Calculated properties

orthorhombic Al4NP3 [Amm2]
functional: GFN1-xTB (tight binding)
elastic Debye temperature: 479.5 K

chalcopyrite ZnGeSb2
functional: PET-OMAD-S+D3(BJ) (machine-learned potential)
formation energy: 0.1 eV per atom

trigonal ordered Ba0.5Ca0.5AuAg [P-3m1]
functional: PBEsol
lowest optical phonon at the zone centre (negative if imaginary): 49.76 cm⁻¹

monoclinic strontium carbonate [C2/m]
functional: DD-r2SCANH
calculated smallest direct gap: 8.306 eV

orthorhombic TiFe2Co2Au [Imm2], under biaxial strain of -1% in the (001) plane
functional: PBEsol
remark: doubtful; without LO-TO splitting
highest zone-center phonon: 369 cm⁻¹

orthorhombic LiAgTe [Cmme]
functional: r2SCAN
calculated smallest direct gap: 2.684 eV

monoclinic AcZn2PAs3N [Cm]
functional: PBEsol
remark: doubtful: the gap is so narrow that the bands may be inverted
electron effective mass: 0.48 electron masses

LaPt2Ag3 [P6/mmm]
functional: SevenNet-l3i5 (machine-learned potential)
elastic constant C11: 103.3 GPa
elastic constant C12: 140.0 GPa
elastic constant C13: 74.45 GPa
elastic constant C33: 188.2 GPa
elastic constant C44: 36.51 GPa

Be3Hg2Se3Te2 [Cm]
functional: mTASK
hole mass (harmonic mean over directions): 0.496 m_e

HfSiO4 [I41/amd], +3% biaxial strain in the (001) plane
functional: MACE-MPA-0+D3(BJ) (machine-learned potential)
energy relative to the unstrained cell: 22.11 meV/atom
mean in-plane stress, positive in tension: 9.869 GPa

tetragonal ordered Si0.25Ge0.75S2 [I-42m]
functional: r2SCAN+D3(BJ)
electron effective mass: 0.34 electron masses

ZnCd3Se4 [Amm2]
functional: r2SCAN
volume: 29 Å³ per atom

Cd4SnSiO8 [P2/m]
functional: HISS
electron effective mass: 0.27 electron masses

rhombohedral Y2ZnTiO6 [R-3]
functional: MS-B86bl
hole mass (harmonic mean over directions): 1.056 m_e

tetragonal MgSc3Co2 [P4/mmm]
functional: HSE06
volume: 19 Å³ per atom

Cu2SnSiO6 [Pmm2], +0.75% shear strain between [100] and [010]
functional: PBEsol
remark: not the ground state; doubtful: it relaxed to a cell whose proportions differ from the given one's by over 8%
largest spin moment on one atom: 0.608 μB
energy relative to the unstrained cell: 0.052 meV/atom
shear stress: 0.185 GPa

rhombohedral Ti2AlC [R-3m]
functional: PET-OMat-S (machine-learned potential)
lowest optical phonon at the zone centre (negative if imaginary): 175.2 cm⁻¹

orthorhombic Na2Pd3Se4 [Fmmm]
functional: rMS-RPBEl
electron effective mass: 0.45 electron masses

tetragonal Ca2Ag2SeTeF2 [P4mm]
functional: SevenNet-0 (machine-learned potential)
formation energy: -1.9 eV per atom

monoclinic ordered In0.5Al0.25Ga0.25P0.5Sb0.5 [Cm], (010) plane strained biaxially by -2.4%, remaining dimensions unchanged
functional: PBEsol
lowest optical phonon at the zone centre (negative if imaginary): 32.67 cm⁻¹

tetragonal Ni2CuSn [I4/mmm]
functional: HSE06
remark: doubtful: it relaxed to a cell whose proportions differ from the given one's by over 8%
volume: 13 Å³ per atom
lab value: Ni2CuSn (Fm-3m): volume = 13.05 Å³/atom (diffraction)

Hf2InC MAX phase [P63/mmc]
functional: PBEsol
resistivity from phonons at 300 K (in the basal plane): 8.769 μΩ cm
resistivity from phonons at 300 K (along c): 41.87 μΩ cm
electron-phonon coupling constant λ: 0.157
electrons' mean free path at 300 K: 17.08 nm
lab value: resistivity = 19 μΩ cm (300 K)

tetragonal Sr2ScLaIr [P4/mmm]
functional: revTPSS
density of states within about 0.2 eV of the Fermi level: 1.317 states/eV per atom

Y3InAg2 [P-3m1]
functional: PBEsol
density of states within about 0.4 eV of the Fermi level: 0.895 states/eV per atom
shear modulus (Hill average): 25.91 GPa
Young's modulus (Hill average): 69.30 GPa
highest zone-centre vibration of the computed cell: 170.3 cm⁻¹
energy of mixing from YAg and YIn in the Pm-3m structure: -4.552 meV/atom
Poisson's ratio (Hill average): 0.337